Calculated properties

Compound, Space group, Case, Functional, Remark, Result, measured
HgCu2SiSe2S2, No. 5, -, HSE, -, computed band gap Eg 1.20 eV, -
(112)-oriented In4SrLi surface, No. 63, -, r²SCAN, -, surface energy per unit area 0.56 J m⁻², -
Ba7Bi3O2, I4/mmm, -, "r2SCAN, with independent particles", -, film extinction coefficient at 365 nm 1.75; Re(ñ) of the film at 365 nm 2.67, -
Ti2Y2LiO5S2, No. 71, -, r²SCAN, -, computed band gap Eg 0.00 eV, -
Ba6Sb3O2, No. 139, -, rev-vdW-DF2, -, V/N 35.2 Å^3/atom, -
AlTiGe, No. 63, -, anisotropic Eliashberg theory in r2SCAN, -, "Tc (anisotropic Eliashberg, r2SCAN, any SOC correction included) 0.0 K", -
GaLuO3, No. 185, "temperature: 300, mass of: Lu, mass: 27.0", "Boltzmann equation in r2SCAN, with Lu's mass set to 27", -, "share of κ_lat due to interband phonon tunnelling at room temperature (r2SCAN, Boltzmann equation, mass substitution on one element) 6.08 %; 4-phonon to total scattering rate ratio τ_4ph⁻¹/τ_tot⁻¹ for heat-carrying modes with one element's mass rescaled (phonon BTE, r2SCAN, 300 K) 2.6 %; Λ50 at room temperature (phonon BTE, r2SCAN, mass of one element changed) 79.0 nm; κL along a at room temperature (BTE, r2SCAN, one element's mass modified) 15.26 W/mK; κl,b (300 K, BTE, r2SCAN, mass substitution on one element) 15.26 W/mK; c-axis lattice thermal conductivity at room temperature from the Boltzmann transport equation in r2SCAN with the atomic mass of one element altered 16.31 W/mK", -
ZnCoSi2O6, C2/c, -, "r2SCAN+U, with HSE06's ε∞", -, highest Γ-point phonon frequency including LO–TO splitting 1125 1/cm; birefringence in the static limit 0.427, -
AlAsO3, No. 62, -, G₀W₀@r2SCAN (with r2SCAN's spin-orbit coupling added), -, computed G0W0+SOC direct band gap 5.74 eV; computed minimum direct gap minus fundamental gap from G0W0 with spin-orbit coupling 0.09 eV, -
(011)-oriented CuBa2GeSi2 surface, No. 69, -, r²SCAN, -, work function Φ 2.07 eV, -
PbHg5, No. 59, -, r2SCAN+rVV10, -, V/N 25.2 Å^3/atom, -
SrLiN, No. 131, -, rev-vdW-DF2, -, computed band gap Eg 0.25 eV, -
BeGeN2, No. 122, -, G0W0 with spin-orbit coupling, -, computed band gap Eg 4.99 eV, "BeGeN2 (Pmc21): band gap 4.9 eV (powder, diffuse reflectance)"
NiIrF6, R-3, -, r²SCAN, -, D_calc 6.30 g cm⁻³; energy relative to competing phases -61 meV atom⁻¹; cohesive energy 4.03 eV/atom, -
WMg3O6, No. 148, -, HSE, -, heat of formation -2.57 eV/atom, -
MoNb3S8, No. 6, -, anisotropic Eliashberg theory in r2SCAN, -, Tc within anisotropic Migdal-Eliashberg theory at the r2SCAN level 22.5 K, -
(10-12)-oriented In3MgY5 surface, No. 193, -, r²SCAN, -, surface energy per unit area 1.12 J m⁻², -
Cu4GeO4, No. 86, -, "AMSET without the carriers' screening of phonons (r2SCAN's bands fitted to HSE06's, with spin-orbit coupling)", -, p-type carrier mobility at 600 K computed with AMSET 3 cm2/V·s; maximum p-type power factor at 600 K from AMSET 6.3 μW/(cm K²); AMSET-predicted Seebeck coefficient α at nh = 10¹⁹ cm⁻³ and T = 600 K 524 μV K⁻¹; peak p-type ZT at 600 K with an assumed lattice thermal conductivity 0.31; second-best-axis μp at 600 K computed with AMSET 3 cm2/V·s; intrinsic hole–polar-phonon scattering rate at 600 K 217.1 per ps, -
CdNi2Sc6, No. 71, "wavelength: 267, thickness: 10", "r2SCAN, for the best-conducting or the mean polarisation", above a zero of ε1 at 0.54 eV that is too damped to count, lowest plasmon excitation energy (polarization-averaged or polarized along the best-conducting direction) 13.01 eV, -
CuAlSnS4, Imma, -, HSE, -, computed Eg (direct) 1.52 eV; computed E_gap with SO coupling 1.46 eV, -
FeLaCaSbO6, No. 1, -, r2SCAN+U, -, D_calc 5.94 g cm⁻³; energy relative to competing phases 21 meV atom⁻¹, -
Y3GaO6, Cmc21, -, harmonic phonons in HSE06 (as a correction to r2SCAN's), -, per-axis RMS thermal displacement of O atoms at 298 K from HSE06 0.077 Å; HSE06 oxygen phonon band center 426 1/cm, -
Ni6ZnSb, P-6m2, -, r²SCAN, -, V/N 11.8 Å^3/atom, -
MoNbTa, No. 42, -, r2SCAN+rVV10, -, bulk modulus B0 215 GPa, "MoNbTa (bcc, Im-3m): bulk modulus 174 GPa (polycrystal, as laser-clad deposit, some gas porosity)"
V3C2, No. 166, spin-orbit: if heavy, linear response in r2SCAN, -, electron-phonon coupling parameter λel-ph 0.31, -
TiBi2O5, No. 36, -, G₀W₀@r2SCAN, -, "computed direct–fundamental quasiparticle gap difference (G₀W₀, electron–hole interaction neglected) 0.00 eV", -
ordered Ba0.5Sr0.5ZrO3, No. 123, -, r2SCANh, -, computed band gap Eg 4.66 eV, -
Rb2U3O14Te2, No. 2, -, r2SCAN+rVV10, -, D_calc 6.21 g cm⁻³; energy relative to competing phases -7 meV atom⁻¹; cohesive energy 5.66 eV/atom, -
HgY2O4, No. 164, temperature: 300, HSE, -, "lattice thermal conductivity along the most conductive direction at room temperature from the Boltzmann transport equation with HSE06 6.00 W/mK; Tr(κL)/3 of the isotope-pure crystal at room temperature from the phonon Boltzmann equation with HSE06 5.78 W/mK; fraction of the scattering of heat-carrying phonons arising from four-phonon (4ph) processes in an HSE06 Boltzmann transport calculation at room temperature 6.6 %; phonon mean free path at which the normalized cumulative κL reaches 0.5 (BTE with HSE06, T = 300 K) 46.6 nm; a-axis lattice thermal conductivity at room temperature (BTE, HSE06) 5.64 W/mK; κL along b at room temperature (BTE, HSE06) 5.64 W/mK", -
Re2Sc5C7, No. 65, -, "r2SCAN, for the best-conducting or the mean polarisation", above a zero of ε1 at 1.01 eV that is too damped to count, lowest plasmon excitation energy (polarization-averaged or polarized along the best-conducting direction) 20.55 eV, -
Hf2N2S, No. 71, -, r2SCAN+rVV10, -, "r2SCAN-BTE phonon thermal conductivity at room temperature, maximised over all directions 19.36 W/mK", -
(110)-oriented wurtzite-stannite MgCu2SiSe4 surface, -, -, r2SCAN+rVV10, -, surface energy per unit area 0.42 J m⁻², -